monoclinic KVSe2 (potassium vanadium selenide) [C2/c, monoclinic]; MACE-MPA-0 (machine-learned potential) (remark: doubtful: it relaxed to a cell whose proportions differ from the given one's by over 8%); volume: 29.3 Å³/atom
tetragonal InGaPAs [P-4m2, tetragonal], under biaxial strain of -1.2% in the (110) plane; GFN1-xTB (tight binding); energy relative to the unstrained cell: 1.803 meV/atom; mean in-plane stress, positive in tension: -1.026 GPa
CdIn [R-3m]; rev-vdW-DF2; formation energy: 0.03 eV/atom
Mn2Cd3Ga7 [C2/m]; PBE; lattice constant a: 9.403 Å; lattice constant b: 9.896 Å; lattice constant c: 6.613 Å; β of the conventional cell: 131.4 °
tetragonal lithium indium selenide (LiInSe2) [I4/mcm, tetragonal]; PET-OMAD-S (machine-learned potential) (remark: without LO-TO splitting); highest zone-center phonon frequency: 241 cm-1
rhombohedral Ag4S3 (silver sulfide) [R-3m, rhombohedral]; PET-OMat-S (machine-learned potential) (remark: without LO-TO splitting); highest zone-center phonon frequency: 183 cm-1
NiSi2 [Fm-3m]; r²SCAN; volume: 13.0 Å³/atom; vs measured: volume 13.17 Å³/atom (diffraction)
tetragonal GeSi2 [I-4m2, tetragonal], under biaxial strain of -1% in the (001) plane; Tersoff (force field); volume: 20.6 Å³/atom